Simulation summary

| Formula | Space group | Case | Functional | Remark | Mean atomic volume [Å3/atom] | measured |
|---|---|---|---|---|---|---|
| monoclinic GeIn2PbTe2 | Cm, #8 | (001)-plane biaxial strain: +1% | rVV10 | - | 36.8 | - |
| orthorhombic AgCoIrNi | Pmm2, #25 | - | r²SCAN+rVV10 | - | 13.4 | - |
| hexagonal PtS2 | P6_3mc, #186 | (0001)-plane biaxial strain: +0.8% | r²SCAN+D3(BJ) | - | 19.3 | unstrained PtS2 (P-3m1): volume = 18.26 Å³/atom (diffraction) |
| cubic GaMg3N | Pm-3m, #221 | - | HISS | - | 15.5 | - |
| trigonal Al2GeRu2 | P-3m1, #164 | - | PBEsol | - | 15.3 | - |
| rhombohedral HgS2Te2Zn3 | R3m, #160 | - | PET-OMat-S (machine-learned potential) | - | 26.2 | - |
| orthorhombic CO2 | Pnma, #62 | 1 GPa | rVV10 | - | 13.0 | CO2 (Pa-3) at ambient pressure: volume = 14.82 Å³/atom (150 K, diffraction) |
| H2MgO2 | Cm | - | r2SCAN | - | 7.7 | H2MgO2 (P-3m1): volume = 8.20 Å³/atom (diffraction) |
| tetragonal N2NbTi2W | P4mm, #99 | - | r²SCAN+SOC | - | 12.3 | - |
| Al5N2P3 | R3m | - | HSE03 | - | 16.1 | - |
| monoclinic BiPSTe2 | P2/m, #10 | - | rVV10 | - | 29.2 | - |
| Pt5Ga | P-62m | - | HSE06 | - | 15.1 | - |
| orthorhombic GaMn6Si3Sn2 | Cmmm, #65 | 4 GPa | MACE-MPA-0 (machine-learned potential) | doubtful: it relaxed to a cell whose proportions differ from the given one's by over 8% | 13.3 | - |
| rhombohedral B6Nb2Ta | R-3m, #166 | - | HSE06 | - | 9.1 | - |
| tetragonal AuGaNi2 | P4/mmm, #123 | - | r2SCAN | - | 12.9 | - |
| tetragonal CaCo2Si2 | I4/mmm, #139 | (001)-plane biaxial strain: +1.2% | PBEsol | - | 14.7 | - |
| A15 Ti3Ir | Pm-3n | +3.6% biaxial strain in the (001) plane | SevenNet-l3i5 (machine-learned potential) | - | 16.2 | unstrained Ti3Ir (Pm-3n): volume = 15.71 Å³/atom (diffraction) |
| trigonal Cd4MgS6Zn | P3m1, #156 | - | PBEsol | - | 23.4 | - |
| orthorhombic CdSe2Te6Zn7 | Pmm2, #25 | (010)-plane biaxial strain: +1.6% | Stillinger-Weber (force field) | - | 28.1 | - |
| tetragonal CHfNTi | I4_1md, #109 | - | r2SCAN | - | 11.0 | - |
| ScRhAu2 | I4/mmm | - | MS2 | - | 16.4 | - |
| orthorhombic Br3CaK | Cmcm, #63 | (001)-plane biaxial strain: -1.5% | r2SCAN | - | 31.7 | - |
| Cu3Zn | P-6m2 | - | PBEsol | - | 11.8 | - |
| tetragonal CuO | P4_2/mmc, #131 | - | PBEsol | - | 10.7 | CuO (C2/c): volume = 10.13 Å³/atom (diffraction) |